First-principles data

Crystal, Space group, System, Functional, Result, measured
Bi3SbV4O16, "P2, no. 3", +0.8% biaxial strain in the (100) plane, r2SCAN meta-GGA, energy difference ΔE with respect to the unstrained lattice 0.507 meV atom⁻¹; direction-averaged in-plane stress σip (positive for tension) 1.028 GPa, -
Mn2IrCo2NiAl2, "Imma, no. 74", -, SevenNet-l3i5 (machine-learned potential), formation energy from the elements -0.38 eV atom⁻¹, -
Cd2MgSSe2, "P-3m1, no. 164", -, DFT (PBEsol), lattice parameter a 3.895 Å; cell length c 9.517 Å; density ρ 5.832 g cm⁻³; average nearest-neighbor distance 2.728 Å, -
YbAs, Fm-3m, -, HISS, atomic volume 25.5 A^3/atom, volume 23.12 Å³/atom (diffraction)